Simulation summary

| formula | symmetry | system | functional | remark | result | measured |
|---|---|---|---|---|---|---|
| In2O | Pn-3m | - | LDA | - | atomic volume 20.4 Å3/atom | - |
| PbTiSe3 | Amm2 | on the lattice of PbTiS3 | PBE | - | computed VBM–CBM gap 0.00 eV | - |
| wurtzite AlSb | P6₃mc | - | GW (G0W0 from PBE) | - | computed lowest direct band-gap energy E_dir 1.581 eV | AlSb (F-43m): smallest direct gap = 2.3 eV |
| rhombohedral GaAlAsSb | R3m | - | PBEsol | - | lattice parameter a 4.172 Å; c lattice constant 20.48 Å; mass density 4.736 g cm⁻³; mean NN distance 2.508 Å; shortest As nearest-neighbour distance 2.459 Å; longest As–neighbour distance in the first coordination sphere 2.518 Å | - |
| monoclinic SnSiO₃ | Cm | - | SevenNet-l3i5 (machine-learned potential) | without LO-TO splitting | highest phonon wavenumber at q = 0 (without LO–TO splitting) 1061 1/cm | - |
| orthorhombic ScGaNb₂O₈ | C222 | - | WC | doubtful: it includes the strain energy of another functional's geometry | formation enthalpy -2.78 eV atom⁻¹ | - |
| Si3C2 | Imm2 | at 5 GPa | PBE | - | computed VBM–CBM gap 0.00 eV | - |
| CrN | I4/mmm | -4.5% biaxial strain in the (001) plane, other dimensions held | CHGNet 0.3.0 (machine-learned potential) | - | strain energy per atom 49.38 meV/atom; mean in-plane stress σ∥ (positive = tensile) -24.05 GPa | - |
| orthorhombic SiGe | Pmc2₁ | - | SCAN | - | computed VBM–CBM gap 0.68 eV | Si0.5Ge0.5 (alloy, amorphous): optical gap = 1.43 eV (film, hydrogenated a-Si,Ge:H, about 50 at.% Ge, magnetron sputtered, Tauc plot) |
| orthorhombic InGaAlP₃ | Imm2 | -1.5% biaxial strain in the (001) plane | LDA | - | average electron effective mass 0.12 m_0 | - |
| orthorhombic Nb₃VO₈ | Cmmm | -3% uniaxial strain along [010], other dimensions held | PBEsol | not the ground state | net spin moment 0.25 Bohr magnetons per atom | - |
| tetragonal YCo₂Ge₂ | I4/mmm | - | PBEsol | - | atomic volume 15.2 Å3/atom | - |
| rhombohedral Rb₂ClI | R-3m | - | MACE-MPA-0 (machine-learned potential) | - | atomic volume 43.7 Å3/atom | - |
| monoclinic CuCo₂CrO₄ | C2/m | -1% biaxial strain in the (001) plane | PET-OMat-S (machine-learned potential) | - | strain energy per atom 2.213 meV/atom; mean in-plane stress σ∥ (positive = tensile) -3.294 GPa | - |
| trigonal MgSiAs₂ | P3m1 | - | r2SCAN+D3(BJ) | - | electronic DOS in a window of about ±0.2 eV centered on the Fermi energy 0.124 states/eV per atom | - |
| tetragonal LaYAl₂O₆ | P4/mmm | - | r2SCAN | - | atomic volume 10.4 Å3/atom | - |